| crystal | space group | system | method | remark | atomic volume [Å3/atom] | measured |
|---|---|---|---|---|---|---|
| CdZnAsBr | R3m | - | PET-MAD-S 1.6+D3(BJ) (machine-learned potential) | - | 28 | - |
| SrNi2Ge2 | I4/mmm | - | SevenNet-0 (machine-learned potential) | - | 18 | - |
| ZrTi2SnTe8 | C2/m | -1.5% uniaxial strain along [010] | PBE+D3(BJ) | - | 28 | - |
| TiO2(B) | C2/m | +3% biaxial strain parallel to (001) | rigid-ion Morse (force field) | doubtful: it relaxed to a cell whose proportions differ from the given one's by over 8% | 12 | unstrained TiO2 (P42/mnm): volume = 10.39 Å³/atom (diffraction) |
| Zr3NbN4 | P-6m2 | - | PET-OMAD-S (machine-learned potential) | - | 11 | - |
| Fe2CoNi | P4mm | +3% uniaxial strain along [110] | GGA-PBEsol | - | 11 | - |
| Ti8N5 | P-4m2 | +0.75% biaxial strain parallel to (100) | GFN1-xTB (tight binding) | - | 11 | - |
| Zn2SeS | P-4m2 | - | LDA | - | 20 | - |
| ZrPtP2Br2 | Pm | - | SevenNet-l3i5+D3(BJ) (machine-learned potential) | doubtful: it relaxed to a cell whose proportions differ from the given one's by over 8% | 22 | - |
| PbOsPAs | P3m1 | - | GGA-PBEsol | - | 24 | - |
| W5Ni | Cmmm | under 7.5 GPa pressure | EAM (force field) | - | 15 | - |
| Mg4PbP2As2 | P4/mmm | - | MACE-MPA-0 (machine-learned potential) | - | 25 | - |